DFT results

[HLE17] SnCdZnSe3 (Imm2): theoretical direct band gap = 1.629 eV
[SCAN] BaHfN2O8 (P-3m1, no. 164): threshold energy for strong absorption (10 per micrometer) = 5.083 eV, R at 589 nm = 8.802 %, RI at 589 nm = 1.844, extinction coefficient at 589 nm = 0.000, RI at 193 nm = 2.357, extinction coefficient at 193 nm = 0.368
[DFT-HSE06] Ba2CaTaSe6 (C2/m): theoretical E_g = 0.00 eV
[r2SCAN+rVV10] C6H8Cl2N2Pd (P2/c, no. 13): atomic volume = 11.2 Å^3/atom [measured: volume 11.60 Å³/atom (296 K, diffraction)]
[DFT-PBEsol] MgVF6 (magnesium vanadium fluoride) (I4/mmm, no. 139): atomic volume = 13.9 Å^3/atom
[HISS] C14H14N4Se4 (P-1): theoretical direct band gap = 0.655 eV
[v2-sregTM] MoFe7 (P-6m2) (remark: doubtful): magnetization M = 0.12 μB per atom
[HISS] YInHf2O7 (Imma): theoretical E_g = 3.66 eV
[SevenNet-0 (machine-learned potential)] ScCuOTe (R-3m): atomic volume = 17.4 Å^3/atom
[DFT-PBEsol] Sc3ZrRu4 (C2/m): bulk elastic modulus = 168 GPa
[PET-MAD-S 1.6 (machine-learned potential)] BaSrO2 (barium strontium oxide) (P-6m2, no. 187), uniaxially strained by -1% along [11-20]: strain energy = 0.607 meV atom⁻¹, applied uniaxial stress (σ > 0 for tension) = -0.996 GPa
[DFT (LDA)] UPd5Al2 intermetallic (I4/mmm, no. 139): atomic volume = 15.2 Å^3/atom
[DSH] C4H4N6S2 (C2/c), at 2 GPa: theoretical E_g = 6.14 eV
[DFT-HSE06] La6GdSe8 (lanthanum gadolinium selenide) (Fm-3m, no. 225): DOS within ~0.4 eV of E_F = 0.395 states/eV per atom, electron spin polarization in an energy window around E_F = 7.62 %, largest on-site spin moment = 7.108 μB
[AK13] MgPb3S4 (C2/m), -1% biaxial strain in the (001) plane: theoretical E_g = 1.87 eV
[MACE-MPA-0 (machine-learned potential)] Cd2HgZnS4 (cadmium mercury zinc sulfide) (Pm, no. 6): G_Hill = 16.67 GPa, Young's modulus (Voigt–Reuss–Hill average) = 45.17 GPa, isotropic Poisson ratio (VRH) = 0.355, polycrystalline P-wave velocity = 3.782 km s⁻¹, transverse elastic wave velocity in the polycrystal = 1.794 km s⁻¹, Debye temperature from elastic constants = 206.0 K
[r2SCAN+D3(BJ)-ATM] C24H16S2 (P21/c, no. 14), under an applied pressure of 1 GPa: atomic volume = 9.1 Å^3/atom [measured: C24H16S2 (P21/c) at ambient pressure: volume 10.14 Å³/atom (293 K, diffraction)]
[EAM (force field)] Fe3Pt2PdNi6 intermetallic (Pmm2, no. 25): atomic volume = 11.8 Å^3/atom
[DFT-HSE06] Ti3MoAl2 intermetallic (P4/mmm, no. 123), under an applied pressure of 2 GPa (remark: doubtful: the run may have ended in a false, metastable or unconverged electronic or spin state): DOS within ~0.2 eV of E_F = 0.333 states/eV per atom
[HSE06+BSE] TlYbBr3 (thallium ytterbium bromide) (Pm-3m, no. 221): index of refraction at 589 nm (excitons included) = 2.189
[WC] Pt7Al intermetallic (Fm-3m, no. 225), under an applied pressure of 4 GPa (remark: doubtful): DOS within ~0.2 eV of E_F = 1.065 states/eV per atom
[rSCAN] cubic potassium niobate, uniaxially strained by +1% along [001]: median photon energy hν for optical transitions = 5.519 eV
[DFT-r2SCAN] PbCd2HgSe4 (lead cadmium mercury selenide) (C2, no. 5): atomic volume = 31.6 Å^3/atom
[PBEsol+DMFT] AgMnTiSe4 (silver manganese titanium selenide) (C2/m, no. 12), in the AgMnTiS4 lattice: highest long-lived on-site d-electron moment in the paramagnetic (PM) phase = 2.697 μB, largest instantaneous d-shell magnetic moment = 3.018 μB
[DFT (LDA)] Cu2CdSiS2Se2 (C2): atomic volume = 19.8 Å^3/atom
[DFT (LDA)] AgGa2S3I (Cm, no. 8): atomic volume = 22.9 Å^3/atom
[DFT-HSE06] HgCd6Se5Te2 (R3m, no. 160): D_calc = 5.881 g cm⁻³, mean nearest-neighbour (NN) spacing = 2.695 Å, length of lattice vector a = 4.431 Å, unit-cell parameter c = 75.96 Å, average Hg-site bond length (4 nearest neighbors) = 2.754 Å
[DFT-PBEsol] Fe2CdSi (P4/mmm): E_f = -0.10 eV/atom
[DFT-r2SCAN] Pt2CoAl4 intermetallic (P4/mmm, no. 123): E_f = -0.91 eV/atom
[PET-OMat-S (machine-learned potential)] La3RuAl intermetallic (Fmmm, no. 69) (remark: without LO-TO splitting): highest phonon wavenumber at q = 0 (without LO–TO splitting) = 333 cm-1
[mBJ] Sr2TeI2 (R-3m, no. 166): m_e* = 0.76 mₑ
[SevenNet-0 (machine-learned potential)] Zr2Co6B (zirconium cobalt boride) (Fm-3m, no. 225): lowest q = 0 optical phonon frequency ν_opt (minus sign if imaginary) = 75.13 cm-1